Within DFT (r2SCAN), La<sub>2</sub>Ni<sub>4</sub>CuSi<sub>3</sub> (P-4m2, No. 115) ((110) biaxial strain, ε = -1.5%) is found to have a lattice parameter a of 4.132 Å, a unit-cell edge length c of 9.348 Å, a volumetric mass density of 6.877 g/cm^3, a mean nearest-neighbour distance of 2.502 Å, a minimum first-shell distance around Cu of 2.389 Å and a maximum first-shell bond length around copper of 2.389 Å.
Within DFT-PBEsol, D03 Fe<sub>3</sub>Al ((111) biaxial strain, ε = -1%) is found to have a lattice parameter a of 5.632 Å, a volumetric mass density of 7.232 g/cm^3, a mean nearest-neighbour distance of 2.431 Å, a minimum first-shell distance around Al of 2.432 Å, a maximum first-shell bond length around aluminum of 2.459 Å and a strain perpendicular to the (111) plane of 0.434 %. As measured, unstrained Fe3Al (Fm-3m) has a = 5.79 Å (295 K, room-temperature experimental value quoted from earlier work). As measured, unstrained Fe3Al (Fm-3m) has a density of 6.72 g/cm³.
Within HSE06+D3, C<sub>6</sub>H<sub>6</sub>N<sub>4</sub>O<sub>2</sub> (P-1, No. 2) (pressurized to 6 GPa) is found to have a lattice parameter a of 4.754 Å, a unit cell dimension b of 6.687 Å, a unit-cell edge length c of 9.327 Å, a volumetric mass density of 2.010 g/cm^3, a mean nearest-neighbour distance of 1.150 Å and a minimum first-shell distance around N of 1.010 Å. When C6H6N4O2 (P-1) is measured, a = 5.025, b = 7.098, c = 10.12 Å (single crystal, 153 K, single-crystal diffraction, on the paper's own axes).
Within DFT-PBEsol, Fe2Pt (P-3m1) (at 5 GPa) is found to have a lattice parameter a of 4.144 Å, a unit-cell edge length c of 5.093 Å, a volumetric mass density of 13.45 g/cm^3, a mean nearest-neighbour distance of 2.501 Å, a minimum first-shell distance around Fe of 2.492 Å and a maximum first-shell bond length around iron of 2.986 Å.
Sr<sub>2</sub>IrPt<sub>3</sub>In<sub>4</sub> (P-4m2, No. 115) (pressurized to 3 GPa) was studied in DFT (r2SCAN) (remark: doubtful: the k-mesh, or the interpolation on it, may be too coarse), where its lattice parameter a equals 4.467 Å, its unit-cell edge length c equals 11.16 Å, its minimum first-shell distance around Sr equals 3.393 Å and its maximum first-shell bond length around strontium equals 3.673 Å.
IrZrSr2O6 (C2/m) (pressure: 2 GPa) was studied in DFT (r2SCAN), where its lattice parameter a equals 9.808 Å, its unit cell dimension b equals 5.653 Å, its unit-cell edge length c equals 5.723 Å, its volumetric mass density equals 7.132 g/cm^3, its mean nearest-neighbour distance equals 2.108 Å and its minimum first-shell distance around O equals 1.985 Å.
Within r2SCAN+D3(BJ), C<sub>14</sub>H<sub>12</sub>N<sub>2</sub>O<sub>4</sub> (P-1, No. 2) (pressurized to 6 GPa) is found to have a lattice parameter a of 3.457 Å, a unit cell dimension b of 8.266 Å, a unit-cell edge length c of 9.114 Å, a volumetric mass density of 1.934 g/cm^3, a mean nearest-neighbour distance of 1.131 Å and a minimum first-shell distance around H of 1.074 Å. Experimentally, C14H12N2O4 (P-1) has a = 3.804, b = 8.874, c = 9.876 Å (single crystal, 150 K, single-crystal diffraction, on the paper's own axes).
TaNb<sub>2</sub>Mo<sub>3</sub> (P2/m, No. 10) ((001) biaxial strain, ε = -0.5%) was studied in DFT (r2SCAN), where its lattice parameter a equals 2.807 Å, its unit cell dimension b equals 4.465 Å, its unit-cell edge length c equals 7.967 Å, its volumetric mass density equals 10.89 g/cm^3, its mean nearest-neighbour distance equals 2.751 Å and its minimum first-shell distance around Mo equals 2.749 Å.